Computed values

VCu2Zn (P4/m); r2SCAN meta-GGA; formation energy from the elements -0.01 eV/atom
tetragonal ordered Hf0.8Ti0.2C (I4/m, No. 87); r2SCAN meta-GGA; modulus of rigidity 190 GPa; tensile modulus 453 GPa
triclinic HfCO4 (P-1, No. 2); r2SCAN+rVV10; formation energy from the elements -2.58 eV/atom
hexagonal LuScVFe3(11-22) (P6_3mc, No. 186); r2SCAN meta-GGA; surface formation energy 1.86 J/m²
orthorhombic NaRuO3 (Pnma, No. 62); HSE06 hybrid DFT; calculated E_gap 1.40 eV
triclinic Ir2O3F (P-1, No. 2); r2SCAN meta-GGA; formation energy from the elements -0.99 eV/atom
trigonal Mg2NiO3 (P-3m1, No. 164); r2SCAN+U; spin-spiral stabilization energy relative to the most stable collinear configuration 0.0 meV per magnetic atom; spin-spiral rotation angle per unit length 0 ° per nm; spin-spiral turn angle between the closest neighbors that turn, measured from collinear alignment 0.00 °
rhombohedral Ca4RuO6 (R-3c, No. 167); r2SCAN meta-GGA; B0 119 GPa
tetragonal V5Ga2P (I4/mcm, No. 140); HSE06 hybrid DFT; calculated E_gap 0.00 eV
FePd5Si3 (Amm2); r2SCAN meta-GGA; V/N 13.8 A^3/atom
CdGaAsO (Pca21); PET-MAD, harmonic, on a structure that the potential relaxed and DFT didn't; lowest zone-center optical phonon frequency (MLIP, imaginary shown as negative) 22 cm-1; highest Γ-point phonon frequency without LO-TO splitting (machine-learning potential) 626 cm-1; MLIP-predicted frequency of the softest cell-doubling mode (negative for an unstable mode) -93 cm-1; largest imaginary phonon frequency from a machine-learning potential (given as negative, 0 if none) -93 cm-1; upper limit of the phonon spectrum predicted by an ML potential 633 cm-1
trigonal GeCF (P-3m1, No. 164); r2SCAN+rVV10; calculated lowest direct bandgap 1.82 eV
monoclinic MnFeGe2 (Cm, No. 8); r2SCAN meta-GGA; formation energy from the elements -0.03 eV/atom
MgTi4Mn2 (R-3m), (10-11) surface; r2SCAN meta-GGA; surface formation energy 1.84 J/m²
hexagonal Fe3Sb(10-10) (P6_3/mmc, No. 194); r2SCAN meta-GGA; surface formation energy 0.85 J/m²
triclinic SrAlSi5O2N7 (P1, No. 1); r2SCAN+rVV10; V/N 12.1 A^3/atom
rhombohedral SnSb2Te4 (R-3m, No. 166); r2SCAN+rVV10; formation energy from the elements -0.18 eV/atom [expt.: formation enthalpy = -143.6 kJ/mol, or -0.2126 eV/atom (powder, 298 K, EMF of concentration cells)]
monoclinic Sc2Fe2CoRu (C2/m, No. 12); r2SCAN meta-GGA; modulus of rigidity 64 GPa; tensile modulus 166 GPa
Rb2GeIr3O12 (R-3m); r2SCAN meta-GGA; V/N 13.9 A^3/atom
rhombohedral Sn3P2 (R-3m, No. 166); rev-vdW-DF2; formation energy from the elements -0.07 eV/atom
Ni2Pd4CuAu (P4/mmm); r2SCAN meta-GGA; total magnetic moment per atom 0.33 Bohr magnetons per atom
tetragonal TiCr2Ir3 (P4/mmm, No. 123); r2SCAN meta-GGA; D_calc 14.23 g/cc; signed distance to the hull of all other phases (positive above) 97 meV per atom; atomization energy per atom 5.93 eV/atom; DOS at EF 0.95 per eV per atom
MnHf2TaN5 (Cmc21); r2SCAN meta-GGA; D_calc 10.97 g/cc; signed distance to the hull of all other phases (positive above) 57 meV per atom; atomization energy per atom 6.72 eV/atom; DOS at EF 0.17 per eV per atom
triclinic ordered Cd0.25Zn0.75SiAs2 (P1, No. 1); HSE06 hybrid DFT; calculated E_gap 1.82 eV